HSE12s run on L10 FePt (P4/mmm), +1% uniaxial strain along [100] finished: net magnetic moment μ = 1.90 μ_B/atom; vs observed: unstrained FePt (P4/mmm): net moment = 1.7 μB/atom
HSE run on Ca2CdS3 (Immm) finished: theoretical direct gap Eg,dir = 1.677 eV
rSCAN run on Sc6In2O (Fm-3m) finished: average volume per atom = 20.0 A^3/atom
HSE run on InSH (P-6m2) finished: average volume per atom = 14.3 A^3/atom
r²SCAN run on SSr3Te2 (#139) finished: heat of formation = -2.12 eV/atom
HSE run on InAl4SbAs4 (R3m), -1% biaxial strain in the (11-20) plane finished: average volume per atom = 24.9 A^3/atom
HLE17 run on zinc-blende GaSb (F-43m) finished: theoretical band gap Eg = 0.00 eV; vs observed: band gap = 0.8 eV (80 K, optical absorption edge)
r²SCAN run on CGeSi4 (#44), at the lattice parameters of SnSi4C finished: avg. NN distance rNN = 2.245 Å, avg. NN distance at the Ge site (2 neighbors) = 2.217 Å